LDA run on Al6AsPN4 in Cm (remark: doubtful: it includes the strain energy of another functional's geometry) finished: E_f = -1.29 eV atom⁻¹
HSE06@PBE run on AsN in Cmc21, sheet, 2 layers finished: computed minimum direct energy gap = 2.653 eV
PET-OMAD-S (machine-learned potential) run on SiGe3 in P-4m2 finished: volume per atom = 22.0 Å³ per atom
LDA run on Pb3Sn2Ge5 in R3m, Bi incorporated on the Sn sublattice (site 1 of 2), 12.5% Bi finished: density of states within about 0.4 eV of the Fermi energy = 0.122 states/eV per atom
LDA run on Al3YO6 in R3 finished: a = 4.979 Å, c lattice constant = 13.03 Å
r²SCAN run on PdSe2 in Pa-3, neutral Pd vacancy defect, 24-atom cell, Pd-rich finished: formation enthalpy = 0.71 eV
GGA-PBEsol run on BN in F-43m finished: Voigt–Reuss–Hill shear modulus = 388.5 GPa, modulus of elasticity (Hill average) = 873.3 GPa, second-order elastic constant C11 = 792.7 GPa, second-order elastic constant C12 = 184.2 GPa, second-order elastic constant C44 = 457.5 GPa [measured: shear modulus = 399 GPa (zincblende, single crystal, Brillouin scattering), Young's modulus = 847 GPa (cubic), C11 = 820 GPa (cubic, 298 K), C12 = 190 GPa (cubic, 298 K), C44 = 480 GPa]
HSE06@PBE run on GeSi2N4 in I-42d, neutral O interstitial, 28-atom cell finished: computed maximum gap around the Fermi energy = 4.243 eV, computed E_gap (HOMO-LUMO) = 4.243 eV
GGA-PBE run on SiTe2 in I-42d, (110) surface, 11.1 Å film finished: ionisation energy = 5.42 eV
r²SCAN run on NbTaHf2C4 in C2/m finished: E_f = -0.96 eV atom⁻¹
GGA-PBEsol run on ZrCo2Si2(1 0 0) surface in I4/mmm, 9.3 Å film finished: density of states within about 0.2 eV of the Fermi energy = 0.920 states/eV per atom
GGA-PBE run on NiPt2Fe in Pmmm finished: net magnetization = 1.06 Bohr magnetons per atom
LDA run on Ge3SSeTe(11-20) surface in P3m1, 4.0 Å film (remark: doubtful: the cells may differ in a second way, such as a distortion that only some of them made, so their differences needn't come from the stated change) finished: computed energy band gap = 1.00 eV
GGA-PBE run on ZnMgO2 in R-3m, N incorporated on the O sublattice (next to 3 Mg and 3 Zn), 1 in 16 finished: substitution energy E_sub = 5.00 eV
GGA-PBE run on rock salt LiF(1 1 0) surface, 4.3 Å film finished: ionisation energy = 6.82 eV [measured: LiF (Fm-3m): ionisation energy = 12 eV (approximate value, top of F 2p valence band)]
GGA-PBEsol run on NiNa5SO2 in P4/mmm finished: maximum atom-resolved spin moment = 0.778 μB
GGA-PBE run on AlGa5N6 in P3m1, O incorporated on the N sublattice (site 6 of 6), 1 in 18 finished: a = 3.215 Å, c lattice constant = 15.73 Å, mean dopant-site bond length (CN = 4) = 2.049 Å, ΔV/V (per-atom volumes) = 1.403 %
PW91 run on C49 TiSi2 in Cmcm, (001) surface, 3.5 Å film (remark: doubtful: it includes the strain energy of another functional's geometry) finished: specific surface energy = 1.63 J/m²
r²SCAN run on ZrHf5N4 in Pm finished: ρ = 12.43 g/cm^3, mean nearest-neighbor separation = 2.261 Å, a = 5.558 Å, b lattice parameter = 3.209 Å, c lattice constant = 8.003 Å, conventional unit cell angle β = 103.3 degrees
GGA-PBE run on BiSnSr2P2 in P4mm finished: a = 4.445 Å, c lattice constant = 9.112 Å, ρ = 5.210 g/cm^3, mean nearest-neighbor separation = 2.708 Å, shortest interatomic distance d_min = 2.501 Å
GGA-PBEsol run on InSc2 in P63/mmc finished: volume per atom = 22.2 Å³ per atom
AM05 run on InBiO3 in R32, neutral Bi-on-In antisite, 30-atom cell, from the pure elements (remark: doubtful: it includes the strain energy of another functional's geometry) finished: formation enthalpy = 0.92 eV
rev-vdW-DF2 run on KNbO3 in Pm-3m finished: volume per atom = 13.0 Å³ per atom [measured: KNbO3 (P4mm): volume = 12.98 Å³/atom (diffraction)]
r²SCAN run on TiHfSi2 in Pmc21, Ta incorporated on the Ti sublattice, 25% Ta (remark: doubtful: the average over energy may be far from the value at the Fermi level itself, and can even change the other way) finished: density of states within about 0.4 eV of the Fermi energy = 0.340 states/eV per atom